Computed values

crystal; symmetry; case; functional; remark; result; experiment
AuCaGe; P6̄m2; on the lattice of BaAuGe; r²SCAN; -; "density of states within about 0.2 eV of the Fermi level 0.453 states/eV per atom; mean Fermi velocity 6.761 10⁵ m/s"; -
Al₄RhLaSi₂; P4/mmm; on the lattice of SrRhAl4Si2; HSE; -; density of states within about 0.2 eV of the Fermi level 0.221 states/eV per atom; -
Ga₃AlPt₄Ge₄; P4̄3m; -; HSE; -; density of states within about 0.4 eV of the Fermi level 0.256 states/eV per atom; -
PdNb₃; Pm3̄n; -; BEEF-vdW; -; "Poisson's ratio (Hill average) 0.330; longitudinal speed of sound in a polycrystal 5.492 km/s; transverse speed of sound in a polycrystal 2.769 km/s; elastic Debye temperature 355.4 K"; -
Al₂O₃; C2/m; -; r²SCAN; -; "density 3.742 g/cm³; mean distance to the nearest neighbour 1.802 Å; lattice constant a 13.73 Å; lattice constant b 2.896 Å; lattice constant c 7.155 Å; β of the conventional cell 107.4 °"; Al2O3 (hexagonal, R-3c): density = 3.99 g/cm³ (298 K)
Ti₃GeO₈; C222; -; r²SCAN; -; volume 11 Å³/atom; -
AlPtSr₂; R3m; -; MACE-MPA-0 (machine-learned potential); -; lowest optical phonon at the zone centre (negative if imaginary) 74.21 cm⁻¹; -
Al₃AsSb₂; Imm2; -; GGA-PBEsol; -; lowest optical phonon at the zone centre (negative if imaginary) 62.33 cm⁻¹; -
ZnHg₂Cd₂Te₅; Imm2; -; LAK; doubtful: it includes the strain energy of another functional's geometry; formation energy -0.4 eV/atom; -
KNaHfF6; P312; -; WC; -; volume 18 Å³/atom; -
IrV₅; Cmmm; -; SevenNet-0 (machine-learned potential); -; bulk modulus 244 GPa; -
ZnCdSeTe; I2₁2₁2₁; at 2 GPa; HSE; -; "longest distance from Cd to its first shell of neighbours 2.768 Å; change in volume -3.701 %"; -
InCu₂Ni; P4/mmm; -; GGA-PBEsol; without LO-TO splitting; highest zone-center phonon 232 cm-1; -
BiSc₂O₂; I4/mmm; -; HSE; -; volume 17 Å³/atom; -
MnP; Cmcm; -; HSE; -; formation energy 0.6 eV/atom; MnP (CoP type): formation enthalpy = -23 kcal/mol (298 K)
V₂MgO₆; C2/m; at 8 GPa; r²SCAN; -; volume 10 Å³/atom; V2MgO6 (C2/m) at ambient pressure: volume = 11.28 Å³/atom (diffraction)